CdHgBr4 (space group P-4m2), +1% biaxial strain in the (001) plane
functional: PBE+D3(BJ)
remark: without LO-TO splitting
ω_max(Γ): 185 1/cm

orthorhombic TiHf2ZrS8 (space group No. 21)
functional: MACE-MPA-0 (machine-learned potential)
remark: without LO-TO splitting
ω_max(Γ): 369 1/cm

RuPdNi2Si2Ge2 (space group Pm)
functional: PET-OMat-S (machine-learned potential)
remark: without LO-TO splitting
ω_max(Γ): 379 1/cm

MoSeTe, two-dimensional crystal
functional: Stillinger-Weber (force field)
remark: without LO-TO splitting
ω_max(Γ): 379 1/cm

hexagonal MoSSe (space group No. 186), +2.4% biaxial strain in the (0001) plane
functional: MACE-MPA-0+D3(BJ) (machine-learned potential)
remark: without LO-TO splitting
ω_max(Γ): 417 1/cm
measured: MoSSe (Janus 2H-type monolayer, P3m1): highest zone-centre phonon = 444 cm⁻¹ (monolayer, 10 K, Raman)

tetragonal Bi2Pd2Ba (space group No. 123)
functional: PBEsol
remark: without LO-TO splitting
ω_max(Γ): 167 1/cm

NbP (space group P-6m2), +0.5% biaxial strain in the (0001) plane
functional: PBEsol
remark: without LO-TO splitting
ω_max(Γ): 369 1/cm
measured: unstrained NbP (I41md): highest zone-centre phonon = 391 cm⁻¹ (single crystal, Raman at room temperature)

orthorhombic Ni2CoMn3P3 (space group No. 38)
functional: PET-OMat-S (machine-learned potential)
remark: without LO-TO splitting
ω_max(Γ): 402 1/cm